Simulation summary

Crystal, Space group, Case, Theory, Remark, Result, expt.
W2VMo, Fm-3m, -, MACE-MPA-0 (machine-learned potential), -, lowest optical phonon at the zone centre (negative if imaginary) 170.1 cm⁻¹, -
rutile SnO2, P42/mnm, -2% biaxial strain in the (110) plane, PET-OMat-S+D3(BJ) (machine-learned potential), -, volume 12.0 Å³/atom, unstrained SnO2 (P42/mnm): volume 11.92 Å³/atom (diffraction)
ILaO4Sb2, P4/mmm, -, PBEsol, -, formation energy -2.01 eV/atom, -
FScSe, P4/nmm, -, PBEsol, -, elastic Debye temperature 440.7 K, -
RbK3N4F2, Cm, -, AM05, -, computed band gap 0.00 eV, -
AlB2N3, P-4m2, -, r²SCAN, -, volume 7.3 Å³/atom, -
Al2As2InP, Pm, -, PBEsol, without LO-TO splitting, highest zone-center phonon frequency 425 cm-1, -
MnCo2Sn, Fm-3m, +1.5% biaxial strain in the (001) plane, LDA, -, volume 12.6 Å³/atom, unstrained MnCo2Sn (Fm-3m): volume 13.57 Å³/atom (diffraction)
CdMg4Se6Zn, P2/m, -, PET-MAD-S 1.6 (machine-learned potential), without LO-TO splitting, highest zone-center phonon frequency 324 cm-1, -
AuClO2Sr2, R-3m, on the lattice of Sr2AuO2Br, r²SCAN, -, static dielectric constant 8.7, -
Pd3In, Pm-3m, +1.5% biaxial strain in the (111) plane, MACE-MPA-0 (machine-learned potential), -, volume 17.1 Å³/atom, -
Nb4Ni4SiGe3, I4mm, "+1.5% uniaxial strain along [110], other dimensions held", PBEsol, -, lowest optical phonon at the zone centre (negative if imaginary) 107.2 cm⁻¹, -